orthorhombic bismuth indate in #62 / GGA-PBEsol / formation energy: -1.46 eV per atom
MgLaAgSi2 in I-4m2 / GGA-PBEsol / formation energy: -0.52 eV per atom
CrSbF6 in R-3 / HSE (remark: doubtful: it relaxed to a cell whose proportions differ from the given one's by over 8%) / formation energy: -2.66 eV per atom
monoclinic BaO6Br2 in #15 / GGA-PBEsol / formation energy: -0.83 eV per atom [expt.: formation enthalpy -752.7 kJ/mol (compiled standard thermochemical table)]
MgHg2S3 in Cm, Cm order / SCAN+rVV10 / formation energy: -0.68 eV per atom
LiScTiCoCu2Al3 in Pm / PET-OMat-S (machine-learned potential) / formation energy: -0.34 eV per atom
RuNi6Cu5 in Immm / SevenNet-l3i5 (machine-learned potential) / formation energy: 0.05 eV per atom
hexagonal yttrium monotelluride in #187 / OFR2 / formation energy: -1.43 eV per atom
rhombohedral In6O in #166 / r²SCAN / formation energy: -0.24 eV per atom
CaGaPb in P63/mmc / OFR2 / formation energy: -0.46 eV per atom
TiPdNiAl in P-6m2 / PET-OMat-S (machine-learned potential) / formation energy: -0.61 eV per atom
orthorhombic SnAl5Rh2Y6Ge4 in #38 / HSE / formation energy: -0.99 eV per atom
tetragonal ordered ZnSn0.5Si0.5As2 in #82 / HSE (remark: doubtful: it includes the strain energy of another functional's geometry) / formation energy: -0.27 eV per atom
monoclinic Ga3Ni2Mg2 in #12 / SevenNet-l3i5 (machine-learned potential) / formation energy: -0.36 eV per atom
tetragonal ordered Mg0.4Cd0.6S in #119 / rSCAN / formation energy: -1.14 eV per atom
monoclinic Al2Si2O7 in #14 / HSE (remark: doubtful: it includes the strain energy of another functional's geometry) / formation energy: -3.03 eV per atom [expt.: Al2Si2O7 (metakaolinite): formation enthalpy -3341 kJ/mol (298 K)]
triclinic C9H8BrNO in #2 / HSE06+D3(BJ) (remark: doubtful: it includes the strain energy of another functional's geometry) / formation energy: -0.08 eV per atom
tetragonal PdNiSi2 in #99 / HSE / formation energy: -0.50 eV per atom
triclinic PdNiPt2O8 in #2 / HSE (remark: doubtful: it includes the strain energy of another functional's geometry) / formation energy: -0.41 eV per atom
Zr2Ta3NbN2 in P4mm / PET-OMat-S (machine-learned potential) / formation energy: -0.88 eV per atom
orthorhombic Al6AsSb5 in #25 / SCAN (remark: doubtful: it includes the strain energy of another functional's geometry) / formation energy: -0.26 eV per atom
tetragonal ordered Ga0.2Al0.8P in #119 / SCAN / formation energy: -0.69 eV per atom
Sr4N2HCl in R-3m / PET-OMAD-S (machine-learned potential) / formation energy: -1.12 eV per atom
monoclinic VHfSi4C6 in #8 / HSE (remark: doubtful: it includes the strain energy of another functional's geometry) / formation energy: -0.09 eV per atom